Pd3Au (space group Pmmn) | r²SCAN | volume 15.6 Å³/atom
triclinic K₂MnP₂S₇ (space group P1̄) | r2SCAN+rVV10 | energy separation to the next valence band of the same spin 0.21 eV
cubic YFe₄Al (space group F4̄3m) | r²SCAN | elastic constant C11 118 GPa | elastic constant C12 62.7 GPa | elastic constant C44 61.7 GPa
ScTa5C4 (space group C2/m) | r²SCAN | mean Bader atomic volume of scandium 8.3 Å³ | mean Bader atomic volume of tantalum 14.9 Å³ | mean Bader atomic volume of carbon 12.0 Å³
orthorhombic Ca₃PdAs₂ (space group Pnma) | r²SCAN | b-axis hole effective mass 0.18 m₀ | hole effective mass along a 2.7 m₀ | effective mass of holes in the c direction 11 m₀
monoclinic Ca₂ZnPuO₆ (space group P2₁/c) | r2SCAN+U | magnitude of e²qQ/h at the Zn site 11.6 MHz | highest zero-field quadrupole resonance frequency of the Zn nuclei 3.47 MHz
orthorhombic BiCdSe₂Br (space group Pnma) | r2SCAN+rVV10 | volume 27.1 Å³/atom [observed: volume = 27.14 Å³/atom (293 K, diffraction)]
triclinic C₁₀H₂₆Cl₂MgN₆O₈ (space group P1̄) | r2SCAN+rVV10 | nearest-neighbour H–Cl distance 2.14 Å
Sr2In17 (space group R-3m) | r²SCAN | ε_2 at 3 eV excluding the intraband (Drude) term 7.7 | ε_2 at 5 eV excluding the intraband (Drude) term 2.3
monoclinic Lu₆Ge₄O₁₇ (space group P2/c) | r²SCAN | incompressibility 123 GPa
Dy2O3 (space group Ia-3) | HSE06 (remark: 4f levels left out) | calculated bandgap energy 5.48 eV [observed: band gap = 4.9 eV (optical edge)]
triclinic Ba₃As₂O₆ (space group P1̄) | r2SCAN with spin–orbit coupling | r2SCAN band gap with spin-orbit coupling 3.82 eV
orthorhombic MnNpO₄ (space group Cmmm) | r2SCAN+U | nearest-neighbour Np–O distance 1.94 Å | nearest-neighbour Mn–O distance 2.04 Å
hexagonal Sc₄AuZnC₂ (space group P6̄m2) | r²SCAN | Re(ε) at 633 nm 8.3 | imaginary dielectric function ε_2(633 nm) 17
orthorhombic Mo₂Rh₅Ir (space group Amm2) | r²SCAN | Drude plasma frequency 4.83 eV | root mean square (RMS) electron velocity on the Fermi surface 4.01 ×10⁵ m/s | ρλ 9.32 ×10⁻¹⁶ Ω m² | minimum unscreened plasma frequency 4.73 eV | maximum plasma frequency 5.01 eV | resistivity × MFP along the best axis 8.66 ×10⁻¹⁶ Ω m²
tetragonal Ba₂Ni (space group P4₂/mnm) | r²SCAN | R at λ = 450 nm 52 % | R at λ = 550 nm 55 % | R at λ = 633 nm 56 % | R at λ = 650 nm 56 %
orthorhombic RhNbO₄ (space group Cmmm) | r²SCAN | interband threshold energy E_ib 0.99 eV | solar absorptance of an opaque sample 72 % | light transmittance τ_v of a 10 nm layer 51 % | hyperbolic bandwidth 0.24 eV | interband ε_2 averaged over 800–2500 nm 1.5
MnFeAl (space group P4/nmm) | r²SCAN | EFG V_zz (Al) -1.00 ×10²¹ V/m² | (V_xx − V_yy)/V_zz at the Al site 0.00 | magnitude of e²qQ/h at the Al site 3.53 MHz | highest zero-field quadrupole resonance frequency of the Al nuclei 1.06 MHz
monoclinic Ba₂CaAl₂As₄ (space group C2/m) | r2SCAN+rVV10 | normalized first moment of the occupied As 4p projected density of states about the VBM -2.22 eV
Au2Se (space group P4/nmm) | r2SCAN+rVV10 | Fermi-level DOS including spin-orbit effects 0.008 per eV per atom
monoclinic C₁₆H₁₆ClNO₃ (space group P2₁) | HSE06 | calculated smallest direct gap 3.36 eV | calculated band gap including spin-orbit coupling 3.35 eV
tetragonal Ba₅B₄TeO₁₄ (space group P4/mnc) | r²SCAN | electron effective mass 1.00 m₀
TlCdCo2Cl8 (space group P-1) | r2SCAN+U+rVV10 | magnetization M 0.00 μ_B/atom
monoclinic ThHfN₂Te (space group P2₁/m) | r²SCAN | volume 21.3 Å³/atom